Task: estimate the DFT (PBE) result for AlBSb2 in P3m1.
Answer: density of states at the Fermi level 0.079 states/eV per atom

Q: What does DFT (PBE) give for FeLa2O6Ti in Amm2 (remark: doubtful)?
A: The hole mass (harmonic mean over directions) is 4.569 m_e.

Q: What does hybrid DFT (HSE06) give for Janus SnSSe in P3m1 (-1% biaxial strain in the (0001) plane)?
A: The computed band gap is 1.4 eV.
Experiment gives SnSSe (alloy, P-3m1) a band gap of 1.59 eV (nanostructure, diffuse reflectance).

Q: What does DFT (PBE) give for TaNbN2 in P-6?
A: The density is 10.88 g/cm³, the mean distance to the nearest neighbour is 2.096 Å, the lattice constant a is 5.232 Å, the lattice constant c is 5.830 Å and the mean distance from the Nb site to its first shell of neighbours is 2.120 Å.

Task: estimate the optB88-vdW result for GeNiSiTi in Pmn21.
Answer: density of states within about 0.2 eV of the Fermi level 0.432 states/eV per atom

Task: estimate the DFT (PBE) result for tetragonal Br6K2Sn in P4/mnc (uniaxial [100] strain of +1%).
Answer: volume 36 Å³/atom

Task: estimate the DFT (r2SCAN) result for Ag3BrS in R3 (in the Ag3SI lattice).
Answer: mean distance to the nearest neighbour 2.625 Å and mean distance from the Br site to its 6 nearest neighbours 3.077 Å

Q: What does PBE+D3(BJ) give for MoNbSe4 in P-6m2?
A: The lattice constant a is 3.349 Å, the lattice constant c is 12.59 Å, the density is 6.850 g/cm³, the mean distance to the nearest neighbour is 2.561 Å, the shortest distance from Se to its first shell of neighbours is 2.541 Å and the longest distance from Se to its first shell of neighbours is 2.580 Å.

Q: What does DFT (PBEsol) give for NaCrO2 in C2/m (-3% biaxial strain in the (001) plane) (remark: doubtful)?
A: The electron effective mass is 1.67 m_e.

Task: estimate the DFT (LDA) result for tiemannite (HgSe) (-1.2% (001) biaxial strain).
Answer: volume 28 Å³/atom
In experiments on unstrained HgSe (F-43m), the volume is 28.07 Å³/atom (diffraction).

Task: estimate the PET-OMat-S (machine-learned potential) result for CaINZn in R3m.
Answer: lowest optical phonon at the zone centre (negative if imaginary) 51.94 cm⁻¹

Q: What does DFT (LDA) give for N3TiZr2 in P2/m?
A: The density of states within about 0.4 eV of the Fermi level is 0.378 states/eV per atom.